## AgNCO (Pm), Pm ordering, 0% unlike pairs
r2SCAN meta-GGA results
remark: doubtful: it includes the strain energy of another functional's geometry
total-energy difference E − E(ordered P21/m): 252.9 meV per atom

## Ti3VB4 (Cm), +1.5% uniaxial strain parallel to [100]
r2SCAN meta-GGA results
maximum first-shell V–neighbour separation r_max: 2.500 Å
average strain perpendicular to the loading direction: -0.265 %

## UFe4Al8 (I4/mmm)
GGA-PBEsol results
mass density: 6.168 g/cc
mean nearest-neighbour distance: 2.553 Å
a: 8.586 Å
cell length c: 4.947 Å
avg. NN distance at the Fe site (10 neighbors): 2.531 Å
measured: density 5.85 g/cm³ (ThMn12 type), a = 8.736, c = 5.03 Å (295 K)

## Li2SiSeO6 (R3), on the lattice of Li2SiTeO6
PET-OMat-S (machine-learned potential) results
elastic tensor component C44: 11.12 GPa
Voigt-Reuss-Hill Poisson ratio ν_VRH: 0.231

## Ge6SiC (P3m1), -3.6% (0001) biaxial strain, out-of-plane dimension fixed
PET-OMat-S (machine-learned potential) results
ΔE vs. the undeformed cell: 30.14 meV per atom
mean in-plane stress σ∥ (positive = tensile): -7.050 GPa

## CdSe (R-3m), at the lattice parameters of CdTe
GLLB-SC results
harmonic mean of the directional hole effective masses: 1.336 m_e
measured: unstrained CdSe (P63mc): hole mass 0.6 m_e

## WRu4Ag3 (I4/mmm)
PET-OMat-S (machine-learned potential) results
elastic tensor component C44: 94.63 GPa
Voigt-Reuss-Hill Poisson ratio ν_VRH: 0.314
vL (polycrystal): 4.883 km s⁻¹
speed of sound (shear waves, polycrystal): 2.541 km s⁻¹
Debye temperature ΘD from the average sound velocity: 340.2 K

## Sr3WO6 (Fm-3m)
mBJ results
computed min. direct gap: 4.010 eV

## AgGe2As3 (Imm2)
r2SCAN+SOC results
density of electronic states g(E) within roughly 0.2 eV on either side of the Fermi level: 0.124 states/eV per atom

## Mg3Ag2P2Se (P4/mmm)
GGA-PBEsol results
E_f: -0.5 eV per atom

## V3Ta2Al (P4/mmm), at the lattice parameters of V3W2Al
HSE06 hybrid DFT results
bulk modulus B0: 227 GPa

## ordered GeSe0.5Te0.5 (Pmn2_1), (010) plane strained biaxially by +2.4%
HSE06 hybrid DFT results
computed energy gap: 1.2 eV